Calculated properties

## CdZn3S2Se2 (Cmm2), +0.8% (100) biaxial strain
GGA-PBEsol results
V/N: 22.3 Å3/atom

## WMoO6 (P2_1/m), -2% (001) biaxial strain
rVV10 results
V/N: 12.8 Å3/atom

## YGa3Al2N6 (Cm)
GGA-PBE results
V/N: 12.3 Å3/atom

## HfPtSi (Pnma)
vdW-DF-cx results
V/N: 16.0 Å3/atom
observed: volume 15.91 Å³/atom (diffraction)

## Cu2Al3 (Immm), under uniaxial strain of -0.8% in the [100] direction
GGA-PBEsol results
V/N: 13.8 Å3/atom

## AlGa3N4 (Cm)
GFN1-xTB (tight binding) results
V/N: 12.8 Å3/atom

## GaSc3O6 (R-3)
MACE-MPA-0 (machine-learned potential) results
V/N: 12.0 Å3/atom

## V4CN3 (Pm-3m)
r²SCAN results
V/N: 8.7 Å3/atom

## MgHfTiO5 (Amm2), under uniaxial strain of -2.4% in the [001] direction
GGA-PBEsol results
V/N: 12.1 Å3/atom

## CoNiGeSi (P2_1), +0.8% (001) biaxial strain
SevenNet-l3i5 (machine-learned potential) results
V/N: 12.0 Å3/atom

## Sc2GaN3 (Immm), under uniaxial strain of +3.6% in the [100] direction
GGA-PBEsol results
V/N: 10.9 Å3/atom

## WMo (Cmme), +1% (100) biaxial strain
r²SCAN results
V/N: 16.0 Å3/atom

## WMo3S8 (Pmm2), +2% (010) biaxial strain
rev-vdW-DF2 results
V/N: 18.5 Å3/atom

## HfZrO4 (Pc)
r²SCAN results
V/N: 11.7 Å3/atom

## EuCo2Al9 (P6/mmm), at 5 GPa
PET-OMat-S (machine-learned potential) results
V/N: 16.5 Å3/atom
observed: EuCo2Al9 (P6/mmm) at ambient pressure: volume 17.40 Å³/atom (293 K, diffraction)

## Pd2Ge (P6_3/mmc)
GGA-PBE results
V/N: 15.5 Å3/atom